DFT results

Within r²SCAN, BeO in P42/mnm (-1% biaxial strain in the (110) plane) is found to have a strain energy per atom of 2.475 meV atom⁻¹ and an average in-plane stress (σ$_{xx}$ + σ$_{yy}$)/2 (tensile > 0) of -5.122 GPa.
Ba$_{2}$PbSe$_{4}$Sr in P2/m, #10 (under biaxial strain of +2.25% in the (001) plane) was studied in MS2, where its calculated band-gap energy equals 2.33 eV.
AsBi$_{3}$GaIn$_{3}$ in R3m, #160 was studied in PBEsol (remark: without LO-TO splitting), where its highest Γ-point phonon frequency equals 194 1/cm.
Within r²SCAN, CO$_{2}$ in Pna2$_{1}$, #33 (remark: without LO-TO splitting) is found to have a highest Γ-point phonon frequency of 1256 1/cm. Measurements on CO2 (alpha-CO2 (cubic), Pa-3) find a highest zone-centre phonon of 2344 cm⁻¹ (film, 65 K, infrared transmission spectroscopy).
FeKO$_{6}$Y$_{2}$ in R$\bar{3}$, #148 was studied in HSE06, where its calculated band-gap energy equals 2.71 eV.
Within PET-OMAD-S (machine-learned potential), Cu$_{2}$Y$_{3}$ in Cmmm, #65 is found to have a frequency of the lowest Γ-point optical mode (negative values denote imaginary frequencies) of 88.55 1/cm.
Within mTASK, pyrite FeS2 in Pa-3 (at 15 GPa) is found to have a calculated band-gap energy of 1.08 eV.
CGeHf$_{3}$ in Cmcm, #63 was studied in optB88-vdW, where its density of states N(E) averaged over approximately E$_{F}$ ± 0.2 eV equals 0.494 states/eV per atom.
Within HSE06, RhW in P4/nmm, #129 is found to have a formation enthalpy of -0.07 eV per atom.
BrCl$_{2}$Rb in R$\bar{3}$m, #166 was studied in PET-MAD-S 1.6 (machine-learned potential) (remark: without LO-TO splitting), where its highest Γ-point phonon frequency equals 267 1/cm.
Within HSEsol, O$_{6}$RuSrTe in P312, #149 (-2.4% [0001] uniaxial strain, lateral dimensions fixed) is found to have a largest local spin magnetic moment μ$_{spin}$ of 1.559 μB.
Within HSE06, CuPt$_{4}$ in I4/m, #87 (under biaxial strain of -1.6% in the (001) plane) is found to have a calculated band-gap energy of 0.00 eV.